Simulation summary

Task: estimate the DFT-HSE06 result for rhombohedral ordered Sc0.4In0.4Al0.2N (#166) (1.5 GPa).
Answer: computed VBM–CBM gap 2.58 eV

Q: What does DFT-PBEsol give for ZrAsP (P4/nmm)?
A: The lowest optical-branch frequency at the BZ center (negative for an imaginary mode) is 62.94 1/cm, the 300 K lattice-scattering resistivity in the basal plane is 31.25 uOhm cm, the e-ph resistivity at 300 K (I ∥ c) is 148.3 uOhm cm, the λe-ph is 0.765 and the electron mean free path at 300 K is 3.678 nm.

Q: What does PET-OMAD-S (machine-learned potential) give for orthorhombic Cu2ZnSiS4 (#31)?
A: The V/N is 17.5 Å^3/atom.
As measured, Cu2ZnSiS4 (Pmn21) has a volume of 18.26 Å³/atom (296 K, diffraction).

Q: What does DFT-r2SCAN give for tetragonal BaYTe2 (#123)?
A: The crystal density is 5.571 g cm⁻³, the mean nearest-neighbor separation is 3.288 angstrom, the lattice parameter along the a axis is 4.671 angstrom, the length of lattice vector c is 6.576 angstrom and the avg. NN distance at the Y site (6 neighbors) is 3.298 angstrom.

Task: estimate the PBEsol+SOC result for hexagonal NbB2 ((10-10) biaxial strain, ε = -0.8%).
Answer: lowest optical-branch frequency at the BZ center (negative for an imaginary mode) 437.5 1/cm

Task: estimate the HSE12 result for Pt2NiAl (P4/mmm).
Answer: V/N 13.3 Å^3/atom

Task: estimate the DFT-PBEsol result for cubic CaSiF6 (#225).
Answer: VRH shear modulus G 28.44 GPa, Hill Young's modulus EH 75.00 GPa, elastic constant C11 176.8 GPa, elastic constant C12 14.84 GPa and elastic constant C44 11.54 GPa

Q: What does revM06 give for orthorhombic BaSr3SbBr5 (#44) (remark: doubtful: it includes the strain energy of another functional's geometry)?
A: The ΔE_mix vs. C2/m Sr4SbBr5 and C2/m Ba4SbBr5 is -16.31 meV/atom.

Task: estimate the MACE-MPA-0 (machine-learned potential) result for TiPtCuAl (F-43m).
Answer: bulk modulus K 164 GPa

Task: estimate the DFT-PBEsol result for hexagonal Zr4InGeN2 (#187).
Answer: elastic constant C33 243.3 GPa, elastic constant C44 102.8 GPa, ν (Hill average) 0.276, vL (polycrystal) 5.967 km s⁻¹, transverse elastic wave velocity in the polycrystal 3.320 km s⁻¹ and Debye temperature from elastic constants 434.5 K

Task: estimate the DFT-r2SCAN result for 2H-WTe2.
Answer: computed minimum vertical band gap 1.075 eV

Q: What does BEEF-vdW give for rhombohedral SrPtAl2 (#160)?
A: The DOS near EF (about ±0.2 eV) is 0.512 states/eV per atom and the mean magnitude of the group velocity on the Fermi surface is 5.332 10⁵ m/s.

Q: What does PBEsol+SOC give for hexagonal Ca2PtAuP2 (#187) (+4.5% equibiaxial strain in (001), other strain components zero)?
A: The DOS near EF (about ±0.2 eV) is 0.322 states/eV per atom.

Task: estimate the SOGGA result for rhombohedral BaLaTe2 (#166) (remark: without LO-TO splitting).
Answer: ω_max(Γ) 144 1/cm

Task: estimate the DFT-r2SCAN result for rhombohedral Lu6TaO12 (#148).
Answer: computed VBM–CBM gap 0.00 eV

Q: What does MACE-MPA-0 (machine-learned potential) give for Cu2ZnGeTe4 (I-42m)?
A: The heat of formation is -0.21 eV atom⁻¹.

Task: estimate the MACE-MPA-0 (machine-learned potential) result for cubic ZrAuCuSn (#216) (remark: doubtful: the cell is unstable against strain in DFT).
Answer: elastic constant C11 104.5 GPa, elastic constant C12 109.0 GPa and elastic constant C44 21.90 GPa

Task: estimate the DFT-r2SCAN result for cubic Na2Rh (#225) (3 GPa) (remark: doubtful; without LO-TO splitting).
Answer: ω_max(Γ) 195 1/cm

Q: What does AM05 give for hexagonal TiRuWN3 (#174) (remark: doubtful: it includes the strain energy of another functional's geometry)?
A: The heat of formation is -0.58 eV atom⁻¹.

Q: What does DD-PBE0 give for orthorhombic CaZnHf2O6 (#44)?
A: The computed VBM–CBM gap is 5.56 eV.

Task: estimate the rVV10 result for rhombohedral ZrSn2Se6 (#148).
Answer: elastic constant C33 32.58 GPa, elastic constant C44 6.60 GPa and ν (Hill average) 0.332

Q: What does DFT-PBEsol give for rhombohedral Sr2PtSe (#166)?
A: The bulk modulus K is 47 GPa.

Task: estimate the r2SCAN+SOC result for zinc-blende InP (+1.2% shear deformation between [110] and [001]).
Answer: computed minimum vertical band gap 0.972 eV
When unstrained InP (sphalerite, F-43m) is measured, the band gap is 1.35 eV (at Γ).

Task: estimate the DFT-PBEsol result for monoclinic Au6Sb3Te2Se (#8).
Answer: heat of formation -0.04 eV atom⁻¹